Ba3Yb4O9 (R3): theory against experiment

Volume: calculated: r2SCAN 16.31 Å³/atom | measured: 16.37 Å³/atom (diffraction)